DFT results

strontia in P63/mmc | DFT (r2SCAN) | volume per atom: 20.3 Å³/atom; vs lab value: SrO (Fm-3m): volume = 17.01 Å³/atom (diffraction)
Na3Cr3VO8 in C2 | r2SCAN+U | volume per atom: 10.8 Å³/atom
BaSI in C2/m | r2SCAN+rVV10 | volume per atom: 35.7 Å³/atom
Cm5O4(SeO3)2Cl3 in C2/m | DFT (r2SCAN) | volume per atom: 17.4 Å³/atom
YMgSi2 in I41/amd | DFT (r2SCAN) | volume per atom: 19.8 Å³/atom
TaRhAu in Imm2 | DFT (r2SCAN) | volume per atom: 16.2 Å³/atom
Sc5IrPd4 in P4/mmm | DFT (r2SCAN) | volume per atom: 17.6 Å³/atom
UTeI in Pmmn | r2SCAN+rVV10 | volume per atom: 41.2 Å³/atom
C-type promethium sesquioxide | DFT (r2SCAN) | volume per atom: 16.8 Å³/atom
Ba2TmO3F in P4/nmm | DFT (r2SCAN) | volume per atom: 18.0 Å³/atom
technetium pentoxide in C2/c | DFT (r2SCAN) | volume per atom: 11.0 Å³/atom
Cu2MnGaSe4 in I-42m | DFT (r2SCAN) | volume per atom: 22.1 Å³/atom